Simulation summary

Compound & Space group & Case & measured & Functional & Remark & Result \\
\hline
rhombohedral GaAl4As3Bi2 & R3m & - & - & GGA-PBEsol & - & single-crystal elastic constant C44 25.87 GPa; isotropic Poisson ratio (VRH) 0.284; polycrystalline longitudinal sound velocity 4.262 km s⁻¹; polycrystalline shear wave velocity 2.342 km s⁻¹; elastic-constant Debye temperature TD 261.8 K \\
tetragonal LaNbSe4 & I4_1/a & - & - & GW (G0W0 from PBEsol) & - & calculated energy band gap 1.7 eV \\
orthorhombic NiPtCuAl & Pmmm & - & - & GGA-PBEsol & - & elastic-constant Debye temperature TD 408.5 K \\
tetragonal ScGeTe & P4/nmm & - & - & GGA-PBEsol & - & single-crystal elastic constant C33 113.0 GPa; single-crystal elastic constant C44 37.76 GPa; unscreened plasma energy averaged over polarisation directions 5.385 eV; ωp (basal plane) 6.035 eV; free-carrier plasma energy in the c direction 3.762 eV; (ρλ)_avg over directions 12.64 10⁻¹⁶ Ω m² \\
triclinic AuPSeS & P1 & - & - & rVV10 & doubtful: the gap is so narrow that the bands may be crossed or inverted & calculated energy band gap 0.1 eV \\
ScIrGa2 & Cmcm & at 3 GPa & - & r²SCAN & without LO-TO splitting & highest phonon wavenumber at q = 0 (without LO–TO splitting) 242 1/cm \\
tetragonal SrZrSb & I4/mmm & - & - & GGA-PBEsol & - & volume 28 Å³/atom \\
β-HgI2 & - & - & volume 40.75 Å³/atom (diffraction) & rVV10 & - & volume 39 Å³/atom \\
MnO & Cmc21 & - & MnO (Fm-3m): band gap 3.6 eV (298 K) & PBEsol+SOC & doubtful: the gap is so narrow that the bands may be crossed or inverted & calculated energy band gap 0.1 eV \\
cubic Ag3SO4F & P-43m & -2% uniaxial strain along [110] & - & r²SCAN+D4 & - & strain energy 0.424 meV atom⁻¹; uniaxial tensile stress (negative in compression) -0.511 GPa \\
orthorhombic Ta2S5 & Cmmm & - & - & HSE & without LO-TO splitting & highest phonon wavenumber at q = 0 (without LO–TO splitting) 407 1/cm \\
ilmenite-type MnNiO3 & R-3 & - & - & HSE & - & formation energy per atom -1.6 eV atom⁻¹ \\